Ba<sub>3</sub>VO<sub>5</sub> [I4/mcm] by LDA (remark: doubtful) -> a 7.096 Å
RuCoIrPtSi8 [Pmm2], +2.4% biaxial strain in the (001) plane by GGA-PBE -> calculated electronic band gap 0.00 eV
ordered Hg<sub>0.25</sub>Zn<sub>0.75</sub>S [P3m1], ε<sub>biax</sub> = +1.5% in the (0001) plane, all other strains zero by GGA-PBEsol -> calculated electronic band gap 0.64 eV
Ca<sub>3</sub>Cu<sub>8</sub> [Im-3m] by r²SCAN -> density ρ 5.659 g cm⁻³, average nearest-neighbour interatomic distance 2.601 Å, a 9.036 Å, d<sub>avg</sub> (Cu site to first-shell neighbours) 2.738 Å
Sc<sub>3</sub>InGaN<sub>5</sub> [Cm] by GGA-PBEsol -> calculated lowest direct bandgap 1.400 eV
Ta<sub>3</sub>PdSi<sub>4</sub> [Pm] by GGA-PBEsol -> mean atomic volume 15.0 A^3/atom
PbSiGe<sub>2</sub> [P-4m2], lattice fixed to that of SnSiGe<sub>2</sub> by GGA-PBEsol (remark: doubtful) -> density of states N(E) averaged over approximately E<sub>F</sub> ± 0.2 eV 0.088 states/eV per atom
Al2AsSb [P-4m2] by GGA-PBEsol -> direction-averaged hole mass m<sub>h</sub> (harmonic mean) 0.185 m₀, Voigt–Reuss–Hill shear modulus 33.58 GPa, VRH-averaged elastic modulus E 85.30 GPa, stiffness matrix element C11 113.1 GPa, stiffness matrix element C12 26.15 GPa
InGa<sub>3</sub>P<sub>2</sub>As<sub>2</sub> [Pmm2], ε<sub>biax</sub> = +1% in the (001) plane, all other strains zero by BLYP -> electron effective mass m* 0.04 m₀
Zr<sub>3</sub>Ta<sub>2</sub>Nb<sub>2</sub>N<sub>7</sub> [R3m] by GGA-PBE -> calculated electronic band gap 0.00 eV
gallium monophosphide (GaP) [R-3m] by PET-OMAD-S (machine-learned potential) -> mean atomic volume 20.1 A^3/atom [measured: GaP (F-43m): volume 20.24 Å³/atom (diffraction)]
Hf<sub>3</sub>TiAlSi<sub>3</sub> [Pm] by PW91 -> density of states N(E) averaged over approximately E<sub>F</sub> ± 0.2 eV 0.421 states/eV per atom
ordered Mg<sub>0.5</sub>Zn<sub>0.5</sub>Cl<sub>2</sub> [Cmmm] by SevenNet-0 (machine-learned potential) -> ΔH<sub>f</sub> -1.49 eV/atom
wurtzite ZnO [P63mc], +1% uniaxial strain along [0001] by Tersoff (force field) -> energy difference ΔE with respect to the unstrained lattice 0.546 meV/atom, stress along the uniaxial loading direction (positive for tension) 1.502 GPa
WNbS<sub>2</sub>Te<sub>2</sub> [P-6m2] by GGA-PBE (remark: doubtful: it includes the strain energy of another functional's geometry) -> ΔH<sub>f</sub> -0.50 eV/atom
ZrTiSe<sub>2</sub>Te<sub>2</sub>, two-dimensional structure by LDA (remark: doubtful) -> vacuum work function 5.04 eV
ordered Sn<sub>0.75</sub>Si<sub>0.25</sub>O<sub>2</sub> [Cmmm] by PBE+D3(BJ) -> calculated lowest direct bandgap 0.744 eV
Al<sub>2</sub>NP [R3m] by PET-MAD-S 1.6 (machine-learned potential) -> Voigt–Reuss–Hill shear modulus 67.69 GPa, VRH-averaged elastic modulus E 171.3 GPa, stiffness matrix element C11 205.7 GPa, stiffness matrix element C12 59.96 GPa, stiffness matrix element C13 71.62 GPa, stiffness matrix element C33 292.7 GPa
HgCd<sub>7</sub>S<sub>6</sub>Te<sub>2</sub> [P3m1], biaxial ε<sub>∥</sub> = +1%, (0001) plane by PBE+D3(BJ) -> calculated electronic band gap 0.00 eV
HfGeSiO6 [P2] by r2SCAN+rVV10 (remark: doubtful) -> direction-averaged hole mass m<sub>h</sub> (harmonic mean) 2.565 m₀
ordered Mg<sub>0.2</sub>Hg<sub>0.8</sub>S [I-4] by r²SCAN -> electron effective mass m* 0.08 m₀
Pb<sub>3</sub>S<sub>2</sub>Se [I4/mmm] by GGA-PBEsol -> a 4.224 Å, lattice constant c 17.90 Å, density ρ 7.950 g cm⁻³, average nearest-neighbour interatomic distance 2.946 Å
Fe6GeSi [P4/mmm], +1% biaxial strain in the (001) plane by r²SCAN -> net magnetic moment μ 1.91 μB per atom
CSi<sub>3</sub> [P3m1] by GFN1-xTB (tight binding) -> mean atomic volume 16.3 A^3/atom
BiSbSe3, sheet by GGA-PBEsol -> calculated lowest direct bandgap 1.021 eV
elemental gallium-I by r²SCAN -> density of states N(E) averaged over approximately E<sub>F</sub> ± 0.2 eV 0.159 states/eV per atom, ⟨v<sub>F</sub>⟩ 8.291 10⁵ m/s
SiGe<sub>5</sub> [P3m1] by GGA-PBE (remark: doubtful: the gap is so narrow that the bands may be crossed or inverted) -> calculated electronic band gap 0.06 eV
cubic tripotassium antimonide by LDA -> mean atomic volume 34.3 A^3/atom [measured: volume 38.29 Å³/atom (diffraction)]
In<sub>4</sub>AlP<sub>4</sub>As [Cm] by GGA-PBE -> ΔH<sub>f</sub> -0.30 eV/atom
CrCuTe<sub>2</sub> [P4/mmm] by PET-OMat-S (machine-learned potential) (remark: without LO-TO splitting) -> highest Γ-point phonon frequency 169 cm^-1
zinc-blende gallium(III) antimonide, uniaxial [111] strain of +3% by GGA-PBE -> calculated electronic band gap 0.00 eV [measured: unstrained GaSb (F-43m): band gap 0.67 eV (298 K)]
LiAgNb<sub>2</sub>O<sub>6</sub> [R3], biaxial ε<sub>∥</sub> = +3.6%, (0001) plane by GGA-PBE -> strain perpendicular to the (0001) plane -2.822 %